Within evGW@r2SCAN, MgCd₂Zn₃S₆ (magnesium cadmium zinc sulfide) (space group No. 156) is found to have a computed band-gap energy of 3.06 eV.

Within GGA-PBEsol, Si₇GeSn₆ (space group No. 44) (2 GPa) is found to have a computed band-gap energy of 0.00 eV.

RuAl2 (space group Fddd) was studied in HSE, where its computed band-gap energy equals 0.59 eV. As measured, it has a band gap of 0.3 eV (polycrystal, 95% dense, Arrhenius fit of resistivity above 500 K).

simple cubic P was studied in r2SCAN+rVV10, where its computed band-gap energy equals 0.00 eV. When P (A17, Cmce) is measured, the band gap is 0.3 eV.

Sn₅Si₄C (space group No. 44) was studied in HSE, where its computed band-gap energy equals 0.00 eV.

Within vdW-DF2, Rb2GeBr2I2 (space group I4/mmm) (+1% biaxial strain in the (001) plane) is found to have a computed band-gap energy of 1.47 eV.

Within BEEF-vdW, CeBiTe (cerium bismuth telluride) (space group No. 129) (under biaxial strain of -4.5% in the (100) plane) is found to have a computed band-gap energy of 0.00 eV.

Within HSE, Ta₄TiC₅ (tantalum titanium carbide) (space group No. 166) is found to have a computed band-gap energy of 0.00 eV.

W₃TiS₆Te₂ (space group No. 44) was studied in HSE06+D3(BJ), where its computed band-gap energy equals 0.00 eV.

Within HSE, MgCu₂SiSSe₃ (space group No. 8) (under biaxial strain of +1.6% in the (001) plane) is found to have a computed band-gap energy of 2.15 eV.

Within GGA-PBEsol, HfZr₂Pt₂NiAl₃ (space group No. 8) is found to have a computed band-gap energy of 0.00 eV.

the Ta-Mn-Fe compound Ta₃MnFe₂ (space group No. 123) was studied in AM05, where its computed band-gap energy equals 0.00 eV.

Within HSE, MgSn2HgSe4 (space group P2/m) is found to have a computed band-gap energy of 0.00 eV.

Within HSE, HfTa₃SiC₂ (space group No. 63) is found to have a computed band-gap energy of 0.00 eV.

Ti₅Pt₃Ni₂Ge₅ (titanium platinum nickel germanide) (space group No. 5) was studied in HSE12, where its computed band-gap energy equals 1.17 eV.

ordered Sn₀.₂₅Ge₀.₅Si₀.₂₅Se₂ (space group No. 81) (under biaxial strain of -0.5% in the (100) plane) was studied in GGA-PBEsol, where its computed band-gap energy equals 1.38 eV.

CBr2Se4 (space group Pna21) was studied in DD-r2SCANH, where its computed band-gap energy equals 2.75 eV.

Within WC, the Nb-Mn-In compound Nb₂MnIn (space group No. 123) is found to have a computed band-gap energy of 0.00 eV.

ordered Ba₀.₅Ca₀.₅TiO₃ (space group No. 25) (under biaxial strain of +2.4% in the (100) plane) was studied in PBE0+SOC, where its computed band-gap energy equals 4.80 eV.

VS₂H (space group No. 160) was studied in rVV10, where its computed band-gap energy equals 0.84 eV.

Within HSE, the Mn-Fe-Pt-Ni compound Mn₂Fe₃Pt₂Ni (space group No. 25) (9 GPa) (remark: not the ground state; doubtful: it relaxed to a cell whose proportions differ from the given one's by over 8%) is found to have a computed band-gap energy of 0.00 eV.

Within r²SCAN, antiperovskite Sc₃InN (space group No. 221) (under biaxial strain of +1.2% in the (111) plane) is found to have a computed band-gap energy of 0.00 eV.

Within optPBE-vdW, ZrTi₂PtSi₄ (zirconium titanium platinum silicide) (space group No. 6) (under biaxial strain of -0.8% in the (001) plane) is found to have a computed band-gap energy of 0.00 eV.

Within GGA-PBEsol, Mn₃B (manganese boride) (space group No. 121) is found to have a computed band-gap energy of 0.00 eV.